Calculated properties

Pt10CuNi (Imm2) by DFT-PBEsol => alloy formation enthalpy from the P-62m parent compounds Pt5Ni and Pt5Cu 0.636 meV/atom, Poisson's ratio (Voigt–Reuss–Hill average) 0.384, longitudinal sound velocity vl (polycrystalline) 4.229 km/s, transverse acoustic velocity vT in polycrystalline form 1.835 km/s, Debye temperature ΘD from the average sound velocity 252.9 K
MgHg2Te3 (Imm2), external pressure of 6 GPa by GW (G₀W₀@HSE06) => theoretical bandgap energy 1.66 eV
La3ZnCd2 (P4/mmm) by DFT-PBEsol => E_form -0.30 eV atom⁻¹
MgYZn2Al (I-4m2), lattice parameters set to MgYZn2In values by DFT-PBEsol => mean density of states in a window of roughly ±0.2 eV centred on EF 0.504 states/eV per atom
Li3N (Pm-3m), +1.5% uniaxial deformation along [001] by DFT (LDA) => cell volume per atom 14.5 Å^3/atom [measured: unstrained Li3N (P6/mmm): volume = 11.36 Å³/atom (diffraction)]
C40 CrSi2 (P6222), -2% biaxial strain in the (0001) plane by DFT-HSE06 (remark: without LO-TO splitting) => maximum zone-center phonon frequency (no LO-TO splitting) 527 cm^-1 [measured: unstrained CrSi2 (P6422): highest zone-centre phonon = 456 cm⁻¹ (single crystal, 295 K, circularly polarised Raman)]
Co4Al2InGe (Pmmm) by r2SCAN+rVV10 => theoretical bandgap energy 0.00 eV
Al2NP (P3m1) by DFT-PBEsol => cell volume per atom 14.9 Å^3/atom